Calculated properties

## Ni$_{4}$RhTa in F-43m, +0.75% isotropic strain within the (001) plane
r²SCAN results
density ρ: 11.95 g/cm3
⟨d$_{NN}$⟩: 2.453 angstrom
minimum first-shell distance around Rh: 2.719 angstrom
longest center-to-vertex distance in the Rh coordination polyhedron: 2.861 angstrom
out-of-plane strain ε$_{⊥}$ for the (001) orientation: -0.629 %

## SnPdTe$_{2}$ in R-3m
r²SCAN results
calculated E$_{gap}$: 0.00 eV

## Al$_{3}$CoSc$_{3}$Ge$_{2}$ in P-62m, +1.5% equibiaxial strain in (10-10), other strain components zero
GGA-PBEsol results
density of states within about 0.2 eV of the Fermi energy: 0.325 states/eV per atom
energy difference ΔE with respect to the unstrained lattice: 6.080 meV/atom
mean in-plane stress σ$_{∥}$ (positive = tensile): 3.786 GPa

## PdNbGeSi in Pmn2$_{1}$
PET-OMat-S (machine-learned potential) results
lowest optical phonon frequency at Γ (imaginary shown as negative): 93.14 cm^-1

## Sn$_{3}$GeS$_{2}$Se$_{6}$ in P3m1, uniaxial [1-100] strain of -1.2%
rVV10 results
calculated E$_{gap}$: 0.00 eV

## Zn$_{2}$Pd$_{2}$MgBa in P-3m1, +0.5% isotropic strain within the (11-20) plane
r2SCAN+SOC results
calculated E$_{gap}$: 0.00 eV

## La2Ge2S3OCl2 in Pm
GGA-PBEsol results
ΔH$_{f}$: -1.64 eV per atom

## Zn$_{4}$SSe$_{2}$Te in Pmm2
HISS results
calculated E$_{gap}$: 2.48 eV

## Cd$_{3}$Mg$_{2}$Te$_{5}$ in I-4m2, uniaxial [100] strain of +1.6%
WC results
calculated E$_{gap}$: 1.31 eV
lab value: Cd0.6Mg0.4Te (alloy, F-43m): band gap 2.35 eV (film, 5 K)

## YAu4Sn in P6/mmm
HSEsol results
remark: doubtful: the k-mesh, or the interpolation on it, may be too coarse
density of states within about 0.2 eV of the Fermi energy: 0.329 states/eV per atom

## stannite SnHgCu$_{2}$Se$_{4}$
r2SCAN+SOC results
V/N: 24.6 A^3/atom
lab value: volume 24.25 Å³/atom (diffraction)

## GaAl$_{3}$YSr in R3m
HSE results
V/N: 21.5 A^3/atom